Computed values

crystal; space group; system; expt.; functional; remark; result
Na2Zn2CSe; P4mm; -1.2% axial strain in the [001] direction; -; DFT (PBEsol); -; volume 17.0 Å³ per atom
SrMg2Al; P4/mmm; with the lattice vectors of SrMg2Tl; -; PBEsol+D3; -; "density of states within about 0.2 eV of the Fermi level 0.561 states/eV per atom; mean Fermi velocity 6.432 10⁵ m/s"
Sn2GeSiO8; Cmm2; -; -; DFT (PBEsol); -; energy of formation -1.94 eV per atom
rock-salt ZrN; -; -2.4% [001] uniaxial strain, lateral dimensions fixed; -; DFT (PBE); -; lowest optical phonon at the zone centre (negative if imaginary) 479.2 cm⁻¹
BiSb3Te6; R3m; +1.5% (010) biaxial strain; unstrained BiSb3Te6 (alloy, R-3m): band gap = 0.17 eV (FTIR absorption edge); DFT-LDA; -; calculated band gap 0.00 eV
TiO2-II; Pbcn; -3% biaxial strain in the (010) plane; unstrained TiO2 (rutile, P42/mnm): highest zone-centre phonon = 826 cm⁻¹ (Raman-active B2g mode); DFT (PBE); without LO-TO splitting; top optical phonon 815 cm⁻¹
GeSi9; I-4; -; -; DFT (PBEsol); -; "transverse speed of sound in a polycrystal 4.781 km/s; elastic Debye temperature 577.8 K"
Cs2Zn3N2Te; P6/mmm; -; -; WC; -; calculated band gap 0.74 eV
RbAuSe; Cmcm; under +1.5% shear between [001] and [010]; -; DFT (PBE); -; "mean electronic relative permittivity 4.424; long-wavelength refractive index (mean over directions) 2.103"
TaW7; C2/m; -0.75% (001) biaxial strain; -; PET-MAD-S 1.6 (machine-learned potential); -; volume 16.0 Å³ per atom
Zn5S3Se2; Cm; -; -; r2SCAN meta-GGA; -; "shortest distance from S to its first shell of neighbours 2.330 Å; longest distance from S to its first shell of neighbours 2.351 Å"
Al5N2PAs2; R3m; -; -; PET-OMAD-S (machine-learned potential); without LO-TO splitting; top optical phonon 693 cm⁻¹